According to r2SCAN+rVV10, ordered Ta0.5Nb2.5Te2 (P4/mmm, tetragonal) has a mean atomic volume of 22.5 Å³/atom.

At the DFT (r2SCAN) level, Sc2CP (P63/mmc, hexagonal) shows a mean atomic volume of 15.6 Å³/atom.

According to DFT (r2SCAN), Na2AgPbF5 (Cmc21, orthorhombic) has a mean atomic volume of 14.8 Å³/atom.

At the r2SCAN+rVV10 level, Li3Cd2Cl7 (P-1, triclinic) shows a mean atomic volume of 21.1 Å³/atom.

According to r2SCAN+rVV10, Na2MgSiS4 (C2, monoclinic) has a mean atomic volume of 21.7 Å³/atom.

According to r2SCAN+D4, TeCl2F2 (P-421m) has a mean atomic volume of 22.8 Å³/atom.

According to r2SCAN+rVV10, Tl2ZrF6 (P-3m1, trigonal) has a mean atomic volume of 16.7 Å³/atom.

In experiments on Li2TiO3 (C2/c), the volume is 8.86 Å³/atom (diffraction). At the r2SCAN+U level, beta-Li2TiO3 (C2/c, monoclinic) shows a mean atomic volume of 8.8 Å³/atom.

At the DFT (r2SCAN) level, KScMo2O8 (P-3m1) shows a mean atomic volume of 17.4 Å³/atom.

According to DFT (r2SCAN), BaPt2P2 (P4/mmm, tetragonal) has a mean atomic volume of 20.6 Å³/atom.

At the DFT (r2SCAN) level, Sr14C38P7 (P-3) shows a mean atomic volume of 15.3 Å³/atom.

According to r2SCAN+rVV10, RbGdCl4 (P2/c, monoclinic) has a mean atomic volume of 31.6 Å³/atom.

According to DFT-PBE, LiBaCaAu (Pmmn, orthorhombic) has a mean atomic volume of 33.3 Å³/atom.

At the r2SCAN+rVV10 level, Y2MgTe4 (P2/m, monoclinic) shows a mean atomic volume of 31.9 Å³/atom.

At the DFT (r2SCAN) level, LiAg3 (Pm-3m, cubic) shows a mean atomic volume of 16.5 Å³/atom.

At the r2SCAN+rVV10 level, CdZnSb4 (F222) shows a mean atomic volume of 29.2 Å³/atom.

According to DFT (r2SCAN), BiAlF6 (Fm-3m, cubic) has a mean atomic volume of 16.8 Å³/atom.

As measured, MgZn2 (P63/mmc) has a volume of 16.23 Å³/atom (diffraction). At the DFT (LDA) level, eta-MgZn2 (P63/mmc, hexagonal) shows a mean atomic volume of 15.2 Å³/atom.

At the r2SCAN+rVV10 level, Be(N3)Cl (P1, triclinic) (nonmagnetic calculation) shows a mean atomic volume of 14.8 Å³/atom.

At the r2SCAN+rVV10 level, Tl4CaI2Br4 (P4/mnc, tetragonal) shows a mean atomic volume of 34.2 Å³/atom.

According to r2SCAN+rVV10, Li4In2H (Cmmm, orthorhombic) has a mean atomic volume of 15.7 Å³/atom.

At the DFT-PBEsol level, Ba2GaGe3F2 (P-4m2, tetragonal) shows a mean atomic volume of 21.6 Å³/atom.

Measurements on AgAlSe2 (I-42d) find a volume of 23.83 Å³/atom (diffraction). According to DFT (r2SCAN), chalcopyrite AgAlSe2 has a mean atomic volume of 24.6 Å³/atom.

At the r2SCAN+D4 level, PtI2 (C2/m, monoclinic) shows a mean atomic volume of 34.8 Å³/atom.

According to DFT (r2SCAN), BaIrSb (I41md, tetragonal) has a mean atomic volume of 28.6 Å³/atom.

According to DFT (r2SCAN), SmCN2 (R-3m) has a mean atomic volume of 14.8 Å³/atom.

At the DFT (r2SCAN) level, Sr6Si2NH (R-3, rhombohedral) shows a mean atomic volume of 27.1 Å³/atom.

According to DFT (r2SCAN), Na2LiScH6 (R3, rhombohedral) has a mean atomic volume of 11.9 Å³/atom.

According to DFT (r2SCAN), Si17N21 (C2/m, monoclinic) has a mean atomic volume of 11.1 Å³/atom.

At the r2SCAN+D4 level, AgRh(CO3)2 (P-31c, trigonal) shows a mean atomic volume of 10.8 Å³/atom.

According to r2SCAN+rVV10, BiSc2O2 (I4/mmm) has a mean atomic volume of 16.9 Å³/atom.

At the DFT (r2SCAN) level, Zn2Pt3O8 (R-3m) shows a mean atomic volume of 11.7 Å³/atom.